| Formula | Space group | Case | experiment | Functional | Remark | Result |
|---|---|---|---|---|---|---|
| YAl3O6 | R3 | - | - | revPBE | doubtful: it includes the strain energy of another functional's geometry | ΔE$_{f}$ -2.93 eV per atom |
| orthorhombic TiVGe$_{4}$ | F222 | - | - | r2SCAN | - | atomic volume 15.1 Å3/atom |
| tetragonal YInBN$_{3}$ | I4mm | - | - | PET-OMat-S (machine-learned potential) | without LO-TO splitting | highest-frequency Γ mode without LO–TO splitting 1107 cm-1 |
| Zn2SeTe | R3m | - | - | PBE | doubtful: it includes the strain energy of another functional's geometry | ΔE$_{f}$ -0.54 eV per atom |
| tetragonal Pb$_{3}$Ti$_{2}$SnO$_{9}$ | P4mm | +1.5% biaxial strain in the (001) plane | - | PBEsol | - | cell parameter a 4.002 angstrom; c-axis lattice parameter 12.10 angstrom; volumetric mass density 8.402 g/cm3; nearest-neighbor distance averaged over all atoms 2.066 angstrom; shortest Sn–neighbor distance in the first coordination shell 2.000 angstrom; distance from Sn to its farthest first-shell neighbor 2.033 angstrom |
| Mo$_{2}$S$_{3}$Se | - | two-dimensional crystal, +2.4% biaxial strain in its plane | - | r2SCAN | - | nearest-neighbor distance averaged over all atoms 2.442 angstrom; thickness between the outermost atoms 3.211 angstrom; shortest Se–neighbor distance in the first coordination shell 2.543 angstrom; distance from Se to its farthest first-shell neighbor 2.550 angstrom |
| monoclinic Ti$_{2}$W$_{3}$Cu | C2 | at 12 GPa | - | PBEsol | - | N(E) within ~0.2 eV of E$_{F}$ 1.001 states/eV per atom |
| tetragonal Ba$_{2}$GaFeO$_{4}$F$_{2}$ | I4/mmm | - | - | LDA | doubtful | N(E) within ~0.2 eV of E$_{F}$ 0.402 states/eV per atom |
| LaFeO3 | R-3c | - | LaFeO3 (Pnma): volume = 12.10 Å³/atom (50 K, diffraction) | PBEsol | - | atomic volume 11.2 Å3/atom |
| orthorhombic Nb$_{2}$V$_{2}$CN$_{3}$ | Imm2 | +1.5% uniaxial strain along [001] | - | LDA+SOC | - | N(E) within ~0.2 eV of E$_{F}$ 0.513 states/eV per atom |
| wurtzite AlAs | P6$_{3}$mc | on the lattice of GaAs | - | PBEsol | - | nearest-neighbor distance averaged over all atoms 2.460 angstrom; ⟨d⟩ from the Al site to its 4 NNs 2.464 angstrom |
| Ga2AlAs3 | C2221 | - | - | PBE | - | CBM effective mass 0.04 m_e |
| rutile-type IrO$_{2}$ | - | +1.5% biaxial strain in the (001) plane | unstrained IrO2 (P42/mnm): volume = 10.68 Å³/atom (diffraction) | vdW-DF-C09 | - | atomic volume 10.8 Å3/atom |
| monoclinic CrMnSi$_{2}$ | P2$_{1}$ | +1% uniaxial strain along [010] | - | SevenNet-l3i5 (machine-learned potential) | - | strain energy 0.739 meV/atom; uniaxial normal stress (compression negative) 1.974 GPa |
| Mn2Co2N | Cmmm | +1% uniaxial strain along [100] | - | PBE | - | atomic volume 10.5 Å3/atom |
| beta-Sn | I4$_{1}$/amd | -1% biaxial strain in the (001) plane | - | PW91 | - | N(E) within ~0.2 eV of E$_{F}$ 0.493 states/eV per atom; Fermi velocity averaged over the Fermi surface 12.45 10⁵ m/s; strain energy 1.925 meV/atom; mean in-plane stress (negative in compression) -1.177 GPa |
| SrFeNO2 | P4/mmm | - | - | r2SCAN | - | N(E) within ~0.2 eV of E$_{F}$ 0.406 states/eV per atom; spin polarization around the Fermi energy 39.67 %; maximum site-projected spin moment 2.681 μ_B |
| orthorhombic ZnSiO$_{3}$ | Ibam | -0.75% uniaxial strain along [100] | unstrained ZnSiO3 (C2/c): volume = 11.05 Å³/atom (diffraction) | PET-OMat-S (machine-learned potential) | - | atomic volume 14.4 Å3/atom |
| TiSi3C4 | P3m1 | - | - | PET-OMat-S (machine-learned potential) | - | ΔE$_{f}$ -0.17 eV per atom |
| rhombohedral Sn$_{2}$CGe | R3m | - | - | MACE-MPA-0 (machine-learned potential) | - | atomic volume 22.2 Å3/atom |
| BN | F-43m | at 4.5 GPa | BN (F-43m) at ambient pressure: volume = 5.91 Å³/atom (diffraction) | PET-OMat-S (machine-learned potential) | - | atomic volume 5.9 Å3/atom |
| cubic SrPt$_{2}$ | Fd$\bar{3}$m | - | - | PET-MAD-S 1.6 (machine-learned potential) | - | isotropic aggregate V$_{P}$ 3.937 km/s; transverse wave speed c$_{T}$ in a polycrystalline solid 2.196 km/s; elastic-constant Debye temperature T$_{D}$ 268.4 K |
| PbSnSSe | P4/mmm | - | - | PBEsol | - | atomic volume 26.0 Å3/atom |
| orthorhombic Si$_{2}$GeO$_{6}$ | C222 | -2.4% biaxial strain in the (001) plane, other dimensions held | - | rigid-ion Morse (force field) | - | strain energy 14.75 meV/atom; mean in-plane stress (negative in compression) -6.867 GPa |